| Formula | Space group | System | measured | Method | Result |
|---|---|---|---|---|---|
| Fe4CoPd2Ni | I4/mmm | -1.2% biaxial strain in the (001) plane | - | DFT-LDA | density of electronic states g(E) within roughly 0.2 eV on either side of the Fermi level 0.983 states/eV per atom; spin polarization ratio near the Fermi energy -20.22 %; largest single-site spin moment (m_max) 2.543 μB; spin-orbit-induced magnetic anisotropy energy (positive for an easy axis) 0.047 meV per atom; magnetocrystalline anisotropy energy per unit volume (positive values favor an easy axis) 0.653 MJ/m³; orbital magnetic moment of the most magnetic element 0.061 μB |
| Hg2SnS2Te | I4/mmm | at 3 GPa | - | DFT (r2SCAN) | density of electronic states g(E) within roughly 0.2 eV on either side of the Fermi level 0.264 states/eV per atom |
| In2Ga2PSb3 | P4mm | - | - | DFT (PBEsol) | density of electronic states g(E) within roughly 0.2 eV on either side of the Fermi level 0.526 states/eV per atom |
| B1 ZrN | - | - | shear modulus 153 GPa (rock salt, average shear modulus), Young's modulus 510 GPa (fcc), C11 471 GPa (295 K, neutron scattering), C12 88 GPa (295 K, neutron scattering) | DFT (PBEsol) | density of electronic states g(E) within roughly 0.2 eV on either side of the Fermi level 0.325 states/eV per atom; mean Fermi velocity ⟨v_F⟩ 10.39 10⁵ m/s; shear modulus (VRH average) 162.4 GPa; Young's modulus (Voigt–Reuss–Hill average) 406.0 GPa; C11 590.1 GPa; C12 110.7 GPa |